Computed values

compound  space group  case  functional  calculated bandgap [eV]  experimental value
orthorhombic Ga$_3$PAsSb  Imm2  -  B3LYP  1.11  -
WMoS2Se2  P-6m2  -  r²SCAN  0.93  WMoS2Se2 (alloy, P63/mmc): optical gap = 1.74 eV (nanostructure, UV-Vis absorbance)
trigonal Ga$_3$InTe$_4$  P3m1  -  HSE06  0.81  -
trigonal ordered GaTe$_{0.25}$Se$_{0.25}$S$_{0.5}$  P3m1, trigonal  -  GW (G₀W₀@PBEsol)  1.08  -
CdI2-type HfS$_2$  -  -  PBE+D3(BJ)  0.86  band gap = 1.96 eV (n-type)
orthorhombic ZrHfO$_4$  Cmmm  +0.8% uniaxial strain parallel to [001]  HSE06@PBE  5.66  -
hexagonal MoW$_3$Te$_8$  P$\bar{6}$m2  -  LDA  0.78  -
PbO  -  two-dimensional crystal, ε$_{biax}$ = +1% in plane  HSE06@PBE  3.46  -
trigonal GaSbO$_4$  P3$_1$21  -  WC  2.12  -
tetragonal Bi$_2$O$_2$S  I4/mmm  -  PBE0@PBE  2.10  -
hexagonal GaN  -  under an applied pressure of 7.5 GPa  GW (G₀W₀@PBE)  3.17  GaN (wurtzite, P63mc) at ambient pressure: band gap = 3.4 eV (at Γ)
rhombohedral Cu$_3$Ag$_2$  R$\bar{3}$m  +1.12% shear, axes [1$\bar{1}$00] and [0001]  PBEsol  0.00  -
trigonal Mo$_2$Sn$_2$SSe$_7$  P3m1  -  rev-vdW-DF2  0.00  -
spinel MgGa2O4  Fd-3m  +2% biaxial strain in the (001) plane, other dimensions held  HSE06@PBE  4.33  -
orthorhombic SiGe  Pmma  -2.4% axial strain along [001] at fixed cross-section  GW (G₀W₀@PBE)  0.78  Si0.5Ge0.5 (alloy, amorphous): optical gap = 1.43 eV (film, hydrogenated a-Si,Ge:H, about 50 at.% Ge, magnetron sputtered, Tauc plot)
hexagonal NbBiC$_2$  P6$_3$mc  -  HSE03  0.71  -